BaSrLaFeO6 in F-43m by r²SCAN (remark: not the ground state) → volume per atom 14.5 Å³ per atom
AlCoAg14 in Cmmm by EAM (force field) → volume per atom 16.7 Å³ per atom
TiAg2Al5 in I4/mmm by r²SCAN → volume per atom 16.0 Å³ per atom
Co2InAg3Cu4 in Amm2 by r²SCAN → volume per atom 14.2 Å³ per atom
Mn2Ir2Co2GaSi in P-4m2, (001)-plane biaxial strain: -0.75% by HISS → volume per atom 13.0 Å³ per atom
Ta4Pt5Pd in P4/mmm, +4.5% uniaxial strain along [100] by r²SCAN → volume per atom 16.2 Å³ per atom
Cd2Hg2Te3S in P1, -2% uniaxial deformation along [001] by mBEEF → volume per atom 32.5 Å³ per atom
Y2Ni6AlTl3 in C2/m, (100)-plane biaxial strain: +3% by PBEsol → volume per atom 17.1 Å³ per atom
CrFe2Al in F-43m by SCAN → volume per atom 12.3 Å³ per atom
MnCoGe in P63/mmc by PBEsol → volume per atom 11.7 Å³ per atom
LuScO3 (lutetium scandate) in R3m by SevenNet-l3i5+D3(BJ) (machine-learned potential) → volume per atom 13.1 Å³ per atom
SrGeP2O8 in C2/m, (001)-plane biaxial strain: +2.4% by PBEsol → volume per atom 12.7 Å³ per atom; vs expt.: unstrained SrGeP2O8 (C2/c): volume 12.17 Å³/atom (293 K, diffraction)
PbHfO3 in I4/mcm by LDA → volume per atom 13.4 Å³ per atom; vs expt.: PbHfO3 (Pbam): volume 14.10 Å³/atom (100 K, diffraction)
CoNi7B4 in Amm2, +1% uniaxial deformation along [001] by SevenNet-0 (machine-learned potential) → volume per atom 8.8 Å³ per atom
Sc3IrO in R-3c by r²SCAN → volume per atom 16.2 Å³ per atom
TiSnS2Se2 in Cm, -1.6% uniaxial strain along [010] by HSE06+D3(BJ) → volume per atom 21.4 Å³ per atom
cubic strontium titanium oxide in Pm-3m, (111)-plane biaxial strain: -2.4% by SevenNet-l3i5 (machine-learned potential) → volume per atom 11.9 Å³ per atom; vs expt.: unstrained SrTiO3 (Pm-3m): volume 11.85 Å³/atom (diffraction)
ordered Hf0.25Zr0.75P in P-3m1 by PBEsol → volume per atom 18.0 Å³ per atom
Sr3Hg2P4 in C2/m by r²SCAN → volume per atom 24.9 Å³ per atom
ordered Ga0.8Al0.2Sb in Cm, -0.75% uniaxial deformation along [0001] by PBEsol (remark: doubtful: it relaxed to a cell whose proportions differ from the given one's by over 8%) → volume per atom 28.6 Å³ per atom
TiSn3S4Se4 in Pm by rev-vdW-DF2 → volume per atom 24.1 Å³ per atom
GeIF3 in Cmc21, at 3 GPa by optB88-vdW → volume per atom 19.0 Å³ per atom
Al8PAs5Sb2 in R3m by GFN1-xTB (tight binding) → volume per atom 22.5 Å³ per atom
Sr2ZnPBi in Cmc21, at 4 GPa by PBEsol → volume per atom 25.9 Å³ per atom
BaCrO4 in I41/a, at 5 GPa by r²SCAN → volume per atom 14.8 Å³ per atom; vs expt.: BaCrO4 (Pnma) at ambient pressure: volume 15.38 Å³/atom (diffraction)
CaTiGe2O7 in C2, -1% biaxial strain in the (001) plane by PBEsol → volume per atom 12.2 Å³ per atom
MnHg3Se4 in P-43m, (111)-plane biaxial strain: -0.5% by r2SCAN+rVV10 → volume per atom 27.9 Å³ per atom
CoCu6Al7 in P2/m, -1.5% biaxial strain in the (001) plane by HSE06 → volume per atom 12.7 Å³ per atom
InGaSSe in R3m, +0.8% biaxial strain in the (0001) plane by r2SCAN+D3(BJ) → volume per atom 25.6 Å³ per atom
CuSi2 in Fm-3m by SCAN → volume per atom 14.7 Å³ per atom
BaZnSi in P63/mmc, (10-10)-plane biaxial strain: +2.4% by r²SCAN → volume per atom 27.9 Å³ per atom; vs expt.: unstrained BaZnSi (P63/mmc): volume 26.90 Å³/atom (diffraction)
SrSnTi2O6 in R3 by r²SCAN → volume per atom 14.3 Å³ per atom